## trigonal CaRhPtO<sub>6</sub> (P312, No. 149)
PBEsol+SOC results
computed VBM–CBM gap: 0.00 eV

## orthorhombic ordered Zr<sub>1.5</sub>Ti<sub>1.5</sub>Te<sub>2</sub> (Amm2, No. 38)
HSE06+D3(BJ) results
computed VBM–CBM gap: 0.00 eV

## tetragonal AlLa<sub>3</sub>Y<sub>2</sub> (P4/mmm, No. 123)
LDA results
computed VBM–CBM gap: 0.00 eV

## orthorhombic InAl<sub>2</sub>P<sub>2</sub>Sb (Imm2, No. 44), using the InAl<sub>2</sub>P<sub>2</sub>As cell parameters
PBE0-1/3 results
computed VBM–CBM gap: 1.93 eV

## CsAgF6 (R-3m), at 1.5 GPa
r²SCAN results
computed VBM–CBM gap: 2.07 eV

## Sc3VRu4 (P4/mmm)
HSE06 results
computed VBM–CBM gap: 0.00 eV

## rhombohedral CaIn<sub>2</sub>SnO<sub>6</sub> (R3, No. 146), at a pressure of 12 GPa
HISS results
computed VBM–CBM gap: 4.94 eV

## tetragonal AgPbSeF (P4/nmm, No. 129), -0.5% equibiaxial strain in (001)
HISS results
computed VBM–CBM gap: 2.25 eV

## monoclinic RuSi (P2<sub>1</sub>/c, No. 14), using the CoSi cell parameters
HSE06 results
computed VBM–CBM gap: 0.00 eV
measured: unstrained RuSi (P213): band gap 0.26 eV (electrical transport)

## Zr6CN5 (P-31m), on the lattice of Nb6CN5
HSE06 results
computed VBM–CBM gap: 0.00 eV

## orthorhombic MnSn<sub>4</sub> (Fmmm, No. 69)
optPBE-vdW results
computed VBM–CBM gap: 0.00 eV

## monoclinic Mg<sub>4</sub>ZnCdSe<sub>6</sub> (C2/m, No. 12)
PBEsol results
computed VBM–CBM gap: 0.77 eV